First-principles data

Calculations on monoclinic LaScBr4Cl2 in Pm (-0.75% uniaxial strain along [001]) with DFT (PBEsol) yield a V/N of 28.9 A^3/atom.
With revTPSS, we obtain for trigonal Cd4Zn2S3Se3 in P3m1 a CBM effective mass of 0.11 mₑ.
Calculations on trigonal ordered PbSe0.5Te0.5 in P3m1 with PET-MAD-S 1.6 (machine-learned potential) yield an E_f of -0.44 eV atom⁻¹.
Calculations on SiO2 in P1 with HSE06@PBE yield a theoretical smallest direct gap of 7.488 eV. Measurements on SiO2 (P42/mnm) find an optical gap of 8.75 eV (single crystal, 290 K, optical absorption threshold).
Calculations on an ultrathin sheet of ordered GeS0.5Se0.5 with HSE06 hybrid DFT yield a theoretical smallest direct gap of 1.283 eV.
Calculations on an ultrathin sheet of ordered W0.5Mo0.5O3 (+1.6% biaxial strain in its plane) with DFT (PBEsol) (remark: doubtful) yield an ionization potential (IP) of 8.25 eV.
With DFT (PBE), we obtain for tetragonal Ga2AlP3 in I-4m2 (-2.4% biaxial strain in the (001) plane) a lattice parameter a of 3.801 Å, a lattice constant c of 16.84 Å, a calculated density of 3.538 g/cc, a mean NN distance of 2.362 Å, a min. P–1NN distance of 2.361 Å and a longest center-to-vertex distance in the P coordination polyhedron of 2.365 Å.
Calculations on orthorhombic InGaAlN3 in Imm2 with RPBE yield a theoretical energy band gap of 1.00 eV.
Calculations on cubic MnAuNiIn in F-43m with vdW-DF yield a theoretical energy band gap of 0.00 eV.
With r2SCAN+rVV10, we obtain for orthorhombic TaWSn2S8 in Pmm2 a theoretical energy band gap of 0.00 eV.
Calculations on trigonal SnMo2ReS8 in P3m1 with PBE+D3(BJ) yield an E_f of -0.60 eV atom⁻¹.
With PET-OMat-S (machine-learned potential), we obtain for an ultrathin sheet of Bi2SbAsSe3Te3 (+1% biaxial strain in its plane) an E_strained − E_unstrained of 1.269 meV/atom and a mean in-plane 2D stress (positive = tensile) of 0.644 N/m.
With r2SCAN meta-GGA, we obtain for LaBiAl2O6 in P-3m1 a theoretical smallest direct gap of 3.003 eV.
With DFT (PBE), we obtain for Au (-0.8% uniaxial strain along [001]) a N(E) within ~0.2 eV of EF of 0.292 states/eV per atom, a mean Fermi velocity ⟨vF⟩ of 13.28 10⁵ m/s, an E_strained − E_unstrained of 0.138 meV/atom and a uniaxial stress σ (positive in tension) of -0.281 GPa.
Calculations on CuPt-ordered In0.5Ga0.5Sb in R3m (+1% uniaxial strain along [0001]) with PBE+D3(BJ) yield a V/N of 32.4 A^3/atom.
With r2SCAN meta-GGA, we obtain for trigonal HfZr2N3 in P-3m1 (+2.4% uniaxial strain along [11-20]) a V/N of 12.0 A^3/atom.